- Ti2N (P-3m1), +1.2% [11-20]/[1-100] shear strain: HSE03 (remark: without LO-TO splitting) top zone-centre optical mode 595 1/cm
- SrCa4O5 (C2/m), (001)-plane biaxial strain: -1.6%: HISS calculated minimum vertical band gap 6.279 eV
- PF5 (P6_3/mmc), under 0.5 GPa: PET-MAD-S 1.6+D3(BJ) (machine-learned potential) (remark: without LO-TO splitting) top zone-centre optical mode 997 1/cm
- AuCu2Zn (P4/mmm): DFT-HSE06 density of states within about 0.2 eV of the Fermi energy 0.234 states/eV per atom, average Fermi velocity 13.02 10⁵ m/s, shear modulus (VRH average) 42.99 GPa, E_VRH 115.9 GPa, C11 161.1 GPa, C12 110.7 GPa
- NiAu8 (I4/mmm): EAM (force field) average volume per atom 16.4 Å³ per atom
- YAu3B2 (P6/mmm): r²SCAN+SOC formation enthalpy 0.11 eV per atom
- CdSnSSe (R-3m): PET-MAD-S 1.6 (machine-learned potential) average volume per atom 23.7 Å³ per atom
- Ga2Al3N5 (I4/mmm), +1.2% shear strain between [110] and [001]: TASK calculated E_gap 3.38 eV [measured: Al0.6Ga0.4N (alloy, wurtzite, P63mc): band gap 4.72 eV (film, 295 K, optical transmission)]
- Zr2Ge (P4/nmm): DFT-PBEsol formation enthalpy -0.74 eV per atom
- Ba4Ge3O10 (I4/mmm): DFT-HSE06 calculated E_gap 2.00 eV
- Y2Ga2AlN5 (R-3m): RS-DDH calculated minimum vertical band gap 2.521 eV
- Zr2CO (R3m), constrained to the Ti2CO lattice: WC density of states within about 0.2 eV of the Fermi energy 0.151 states/eV per atom, average Fermi velocity 5.413 10⁵ m/s
- V6AlGa (Pm-3): DFT-r2SCAN (remark: doubtful) mean nearest-neighbour distance 2.453 Å
- Ti6As (P-31m): DFT-HSE06 bulk modulus B 109 GPa
- alpha-AgGaO2, -2% [0001] uniaxial strain: DFT-PBEsol lowest zone-center optical phonon frequency (negative if imaginary) 83.34 1/cm, mean κ_lat (T = 300 K) 25.01 W/(m K), lattice thermal conductivity κ⊥ (normal to c) at room temperature 21.00 W/(m K), c-axis phonon thermal conductivity κph at room temperature 33.03 W/(m K), lattice thermal conductivity (κxx + κyy + κzz)/3 at room temperature with one isotope per element 25.38 W/(m K)
- YRhPtAu (Pmmm): DFT-PBEsol lowest zone-center optical phonon frequency (negative if imaginary) 99.27 1/cm
- Ag2O3 (Fdd2), (100)-plane biaxial strain: -1%: r²SCAN+rVV10 calculated E_gap 0.77 eV
- Tl2Ga2S2TeSe (Pm): PET-MAD-S 1.6 (machine-learned potential) bulk modulus B 21 GPa
- ScGe (Cmcm): DFT-r2SCAN density of states within about 0.2 eV of the Fermi energy 0.470 states/eV per atom, average Fermi velocity 4.775 10⁵ m/s, Drude ħω_p (rms average over x, y and z) 3.961 eV, orientationally averaged ρλ figure of merit 16.03 10⁻¹⁶ Ω m²
- Ga3AlP3N (R3m): DFT-r2SCAN harmonic mean of the directional hole effective masses 0.269 m0
- Ga2Sc2AlN5 (R3m): r²SCAN+D3(BJ)-ATM calculated E_gap 1.15 eV
- HfV2InC (P4/mmm): SevenNet-0 (machine-learned potential) highest Γ-point phonon frequency of the simulation cell 654.9 1/cm
- TaCuAl2 (P4/mmm): LDA+SOC density of states within about 0.2 eV of the Fermi energy 0.263 states/eV per atom, average Fermi velocity 6.198 10⁵ m/s
- PtPb2 (Fm-3m): DFT-r2SCAN (remark: without LO-TO splitting) top zone-centre optical mode 100 1/cm